Simulation summary

DFT (PBEsol) predicts that Zr2CS MAX phase (P63/mmc) has a volume of 15.0 Å^3/atom. As measured, it has a volume of 15.12 Å³/atom (diffraction).
r2SCAN+D3(BJ) predicts that cubic SrTiO3 (Pm-3m) (+3% uniaxial strain along [001]) has a volume of 12.0 Å^3/atom. In the lab, unstrained SrTiO3 (Pm-3m) shows a volume of 11.91 Å³/atom (diffraction).
DFT (PBEsol) predicts that δ′-Ti2N (I41/amd) (-3% biaxial strain in the (001) plane) has a volume of 11.8 Å^3/atom. As measured, unstrained Ti2N (I41/amd) has a volume of 12.58 Å³/atom (diffraction).
PET-MAD-S 1.6 (machine-learned potential) predicts that Hg₂NBr (bromide of Millon's base) (R3m) (at 2 GPa) has a volume of 23.0 Å^3/atom.
DFT (PBEsol) gives rock-salt CsCl (Fm-3m) (-0.5% uniaxial strain along [111]) a volume of 41.0 Å^3/atom. Experiment gives unstrained CsCl (Fm-3m) a volume of 43.24 Å³/atom (diffraction).
PET-OMAD-S (machine-learned potential) gives GeTiO₃ (P4mm) a volume of 12.5 Å^3/atom.
DFT (r2SCAN) gives Bi₂S₃ (bismuth(III) sulfide) (R-3m) a volume of 24.5 Å^3/atom. In experiments on Bi2S3 (Pnma), the volume is 25.35 Å³/atom (diffraction).
DFT (PBEsol) predicts that Y₂Ga₃N₅ (R-3m) has a volume of 11.3 Å^3/atom.
DFT (PBE) predicts that Tb₃Ni₆Ga₂ (Im-3m) has a volume of 16.0 Å^3/atom.
PET-OMat-S (machine-learned potential) predicts that WMoAl10 (P312) has a volume of 15.4 Å^3/atom.
DFT (PBEsol) gives NbZrGe₂Si₈ (Amm2) a volume of 16.7 Å^3/atom.
DFT (PBEsol) predicts that SnSi₆C₇ (R3m) (under uniaxial strain of -1.5% in the [1-100] direction) has a volume of 11.0 Å^3/atom.
rev-vdW-DF2 predicts that MoCrS₂Se₂ (P3m1) ((0001) plane strained biaxially by -1.2%) has a volume of 18.2 Å^3/atom.
DFT (PBEsol) gives ScInN2 (R-3m) (-2% biaxial strain in the (10-10) plane) a volume of 11.7 Å^3/atom.
PET-OMat-S (machine-learned potential) predicts that Mn₃NiAs (P4/mmm) (remark: not the ground state) has a volume of 17.5 Å^3/atom.
optB86b-vdW gives SnO (stannous oxide) (Pmn2₁) (remark: doubtful) a volume of 18.3 Å^3/atom. Experimentally, SnO (P4/nmm) has a volume of 17.48 Å³/atom (diffraction).